Simulation summary

Crystal & Space group & System & Theory & Calculated smallest direct gap [eV] & experimental value \\
\hline
Pb2TiSnO6 & P4mm & +1% uniaxial strain along [001] & vdW-DF-cx & 2.220 & - \\
rutile titanium(IV) oxide & - & +4.5% uniaxial strain along [110], other dimensions held & GW (G0W0 from PBE) & 3.269 & unstrained TiO2 (rutile, P42/mnm): smallest direct gap 3.2 eV \\
low cristobalite (silicon(IV) oxide) & - & - & DFT (PBE) & 5.504 & SiO2 (P42/mnm): optical gap 8.75 eV (single crystal, 290 K, optical absorption threshold) \\
Hf2ZrS2Se4 & - & isolated sheet & HSE06@PBE & 2.491 & - \\
HfGeSi2O8 & Immm & on the lattice of HfSnSi2O8 & DFT (r2SCAN) & 2.586 & - \\
SnCaHf2O6 & Amm2 & on the lattice of SnSrHf2O6 & PBE0@PBE & 5.129 & - \\
ordered Ge0.25Si0.75 & P3m1 & - & HSEsol & 1.361 & - \\
InGaAlN3 & P3m1 & - & GW (G0W0 from PBE) & 1.464 & - \\